Computed values

| Crystal | Symmetry | Functional | Result | observed |
|---|---|---|---|---|
| C6Te2F12 | P21/c | r²SCAN | G-modulus 4 GPa; E 9 GPa | - |
| As2CdSr2 | Cmc21 | r²SCAN | atomic volume 29 Å^3/atom | volume 28.52 Å³/atom (150 K, diffraction) |
| Fe7Ge (114) surface | I4/mmm | r²SCAN | surface energy per unit area 2.1 J m-2 | - |
| hedenbergite (CaFeO6Si2) | - | r2SCAN+U | total magnetic moment per atom 0.0 Bohr magnetons per atom | - |